First-principles data

Compound & Symmetry & Case & Method & Remark & Result & experiment \\
\hline
FeF4 (iron tetrafluoride) & P2_12_12, #18 & - & r2SCAN+U & - & formation energy from the elements -2.07 eV atom⁻¹ & - \\
CuHoS2 & Pnma, #62 & - & r²SCAN & - & formation energy from the elements -1.61 eV atom⁻¹ & - \\
VO2 (vanadium dioxide) & Pmn2_1, #31 & - & PBE+U & the magnetic order is undecided & magnetization M 0.33 μB/atom & - \\
CrGeHO4 & Pm, #6 & - & r²SCAN & - & cell volume per atom 8.5 Å³/atom & - \\
ZrTiO4 (zirconium titanate) & P2/c, #13 & - & r2SCAN+rVV10 & - & cell volume per atom 10.5 Å³/atom & - \\
In4IrSr & Fmmm, #69 & no spin & r²SCAN & - & crystal density 8.13 g cm⁻³; energy of cohesion 3.43 eV atom⁻¹; total density of states (TDOS) at E_F 0.388 per eV per atom & - \\
CoMgO2 & C2/c, #15 & - & r2SCAN+U & - & largest atomic magnetic moment 2.60 Bohr magnetons; saturation magnetic polarisation J_s 0.00 T; ferromagnetic stabilization energy relative to the lowest competing magnetic order -33.3 meV per magnetic atom & - \\
MnB (manganese monoboride) & I4_1/amd, #141 & - & GGA-PBE & - & cell volume per atom 8.3 Å³/atom & MnB (Pnma): volume 8.58 Å³/atom (diffraction) \\